{"formula": "monoclinic Zr2Ti3Ge4", "sg": "P21/c", "xc": "r2SCAN", "shear modulus G [GPa]": 93, "elastic modulus [GPa]": 229}
{"formula": "monoclinic LuTiTaO6(001) surface", "sg": "P21/c", "xc": "r2SCAN", "surface energy σ [J m-2]": 1.2}
{"formula": "monoclinic Al2Ge2O7", "sg": "C2/c", "xc": "r2SCAN", "shear modulus G [GPa]": 67, "elastic modulus [GPa]": 171}
{"formula": "orthorhombic Fe3Pt13", "sg": "Amm2", "xc": "r2SCAN", "mass per unit volume [g/cm³]": 18.80, "decomposition energy ΔEd (compound minus competing phases) [meV per atom]": 97, "cohesive energy per atom [eV/atom]": 5.64, "density of states at the Fermi level [per eV per atom]": 0.78}
{"formula": "SrLa2O4", "sg": "Fd-3m", "xc": "G0W0 with spin-orbit coupling", "calculated bandgap energy [eV]": 5.6}
{"formula": "1:2 ordered perovskite barium magnesium tantalum oxide", "xc": "r2SCAN", "contribution of {0001} to the surface area of the equilibrium crystal shape (ECS) [%]": 0.0}
{"formula": "monoclinic BaHf4N6", "sg": "C2/m", "xc": "r2SCAN", "mass per unit volume [g/cm³]": 9.35, "decomposition energy ΔEd (compound minus competing phases) [meV per atom]": -13, "cohesive energy per atom [eV/atom]": 6.89}
{"formula": "cinnabar (HgS)", "sg": "P3221", "xc": "G0W0 from r²SCAN, before the exciton", "one-shot GW bandgap before subtracting the exciton binding energy [eV]": 2.37}
{"formula": "tetragonal palladium monosulfide", "xc": "HSEsol", "calculated minimum direct energy gap [eV]": 1.15, "calculated band gap with SOC [eV]": 0.89, "mass per unit volume [g/cm³]": 6.88, "observed": "band gap 1.6 eV, band gap 1.6 eV (approximate, n-type), density 6.6 g/cm³ (298 K)"}
{"formula": "FeSi-type rhenium monosilicide(321) surface", "xc": "r2SCAN", "surface energy σ [J m-2]": 2.6}
{"formula": "orthorhombic Ba2ThS4", "sg": "Pbam", "xc": "the study of doping limits (r²SCAN, against HSE06's band edges)", "n-type doping limit below the conduction band minimum [eV]": -0.19, "p-type doping limit above the VBM [eV]": 1.01, "higher of the two doping limits, each measured into the gap from its band edge [eV]": 1.01}
{"formula": "cubic Pa3Si", "sg": "Pm-3m", "xc": "r2SCAN", "bulk modulus B0 [GPa]": 116}
{"formula": "tetragonal LiAlS2 (lithium aluminum disulfide)", "sg": "I-42d", "xc": "r2SCAN", "bulk modulus B0 [GPa]": 49}
{"formula": "novgorodovaite (Ca2(C2O4)Cl2·2H2O)", "xc": "r2SCAN", "volume [A^3/atom]": 12, "observed": "volume 11.88 Å³/atom (diffraction)"}
{"formula": "orthorhombic BaInSb", "sg": "Pnma", "xc": "r²SCAN+rVV10", "equilibrium crystal shape (ECS) elongation": 1.02, "flatness of the equilibrium crystal shape": 1.09, "percentage area of the main crystallographic form in the equilibrium habit [%]": 36, "Wulff-shape surface energy Σγ_hkl A_hkl/ΣA_hkl [J m-2]": 0.61, "formation energy of a 5 nm nanoparticle [eV/atom]": -0.739, "sphericity of the equilibrium crystal shape": 0.94}
{"formula": "trigonal MgZnSeS", "sg": "P3m1", "case": "anion: S", "xc": "r2SCAN", "hydrolysis reaction energy ΔE for H2S generation [eV per H₂O]": -0.50}